Compound  Space group  Case  Theory  Remark  Result  experiment
As2Se3  P-3m1  at 2 GPa  LDA  -  volume 21.3 Å³ per atom  As2Se3 (P21/c) at ambient pressure: volume 25.93 Å³/atom (diffraction)
tetragonal H  I4/mmm  external pressure of 1 GPa  HSE06+D3  doubtful: two programs disagree under rVV10  lattice constant a 2.941 Å; lattice constant c 3.908 Å; mean distance to the nearest neighbour 0.743 Å; shortest distance from H to its first shell of neighbours 0.743 Å; longest distance from H to its first shell of neighbours 0.743 Å; change in volume -19.90 %  -
hexagonal SrHgSn  P6_3mc  -2% [0001] uniaxial strain  r²SCAN  -  mean transverse strain 0.444 %  -
orthorhombic ordered SnS0.25Se0.5Te0.25  Cmmm  -  r²SCAN  without LO-TO splitting  highest zone-center phonon frequency 157 cm⁻¹  -
AgCuMgSiTe4  I-4  -  PBEsol  -  hole mass (harmonic mean over directions) 0.208 m_e  -
tetragonal AgPdCuSn  I-4m2  -  r²SCAN+SOC  -  density of states within about 0.2 eV of the Fermi level 0.345 states/eV per atom; mean Fermi velocity 9.526 10⁵ m/s  -
rhombohedral ordered Cd0.6Hg0.4Se0.2Te0.8  R3m  -  HSE06  -  computed smallest direct gap 0.521 eV  -
tetragonal CaAcGaO4  I4mm  -  AM05  -  hole mass (harmonic mean over directions) 2.855 m_e  -
hexagonal CaTiB4  P6/mmm  -  PBEsol  -  volume 10.0 Å³ per atom  -
Cu10CoNi  I4/mmm  -  PBEsol  -  transverse speed of sound in a polycrystal 2.570 km/s; elastic Debye temperature 384.5 K  -
Sn3S4Se2  P3m1  -  PBEsol+SOC  -  mean electron effective mass 0.38 electron masses  -
Ca2Cu3  Immm  -  r²SCAN+rVV10  -  volume 19.5 Å³ per atom  -
tetragonal WMoSn  I4/mmm  external pressure of 3 GPa  PBEsol  -  computed band gap 0.00 eV  -
monoclinic Cd2Sn2BiAs3  C2  -  r²SCAN  -  formation energy -0.12 eV per atom  -
Al4S4TeSe  Cm  -1.5% biaxial strain in the (100) plane  rVV10  -  energy relative to the unstrained cell 4.519 meV/atom; mean in-plane stress, positive in tension -2.090 GPa  -
Sn2GeSi  R3m  -  PBEsol  -  lowest optical phonon at the zone centre (negative if imaginary) 32.31 cm⁻¹  -
rhombohedral Hg2IrCu3  R-3m  -  LDA  -  volume 14.6 Å³ per atom  -
orthorhombic VRh  Cmmm  -  WC  -  volume 13.3 Å³ per atom  VRh (P4/mmm): volume 13.58 Å³/atom (diffraction)
tetragonal NiAgIn4  P4/mmm  -  HSE06  without LO-TO splitting  highest zone-center phonon frequency 184 cm⁻¹  -
monoclinic Na3GaP2O8  C2/m  at the lattice parameters of Na3InP2O8  PBEsol  without LO-TO splitting  highest zone-center phonon frequency 1129 cm⁻¹  -
orthorhombic HfNb3N4  Pmmm  -  PET-OMAD-S (machine-learned potential)  -  lowest optical phonon at the zone centre (negative if imaginary) -257.2 cm⁻¹  -
monoclinic ordered Sr2Zn0.5Cd0.5Bi2  Cm  -  vdW-DF-cx  -  formation energy -0.72 eV per atom  -
hexagonal FeNiAs  P-62m  -  rev-vdW-DF2  not the ground state  volume 12.3 Å³ per atom  -
orthorhombic MnFeB2  Amm2  +4.5% equibiaxial strain in (001)  r²SCAN  without LO-TO splitting  highest zone-center phonon frequency 694 cm⁻¹  -
Ag2Al  P21/m  -  r²SCAN  without LO-TO splitting  highest zone-center phonon frequency 265 cm⁻¹  -
cubic NiZrF6  Fm-3m  -0.75% equibiaxial strain in (001)  AM05  -  largest spin moment on one atom 1.699 μB; energy relative to the unstrained cell 1.407 meV/atom; mean in-plane stress, positive in tension -1.889 GPa  -
MgBeSn2P2As2  P1  +1% biaxial strain in the (001) plane  DD-r²SCANH  -  computed band gap 1.55 eV  -
rhombohedral Ba2AgAs  R3m  -  LDA  -  computed smallest direct gap 0.847 eV  -
tetragonal La2FeAlO6  I4/m  -1.5% equibiaxial strain in (001)  HISS  not the ground state  volume 11.1 Å³ per atom  -
rhombohedral ScAlO3  R3c  -  r²SCAN+D3(BJ)  -  static dielectric constant 14.6  -
Sc2InN3  Immm  at 5 GPa  BEEF-vdW  without LO-TO splitting  highest zone-center phonon frequency 553 cm⁻¹  -
Co4Al3Si  Im-3m  -  r²SCAN  -  density of states within about 0.4 eV of the Fermi level 0.379 states/eV per atom; spin polarisation near the Fermi level 54.53 %; highest zone-centre vibration of the computed cell 416.4 cm⁻¹; largest spin moment on one atom 0.547 μB; energy of mixing from CoSi and CoAl in the Pm-3m structure -45.41 meV/atom  -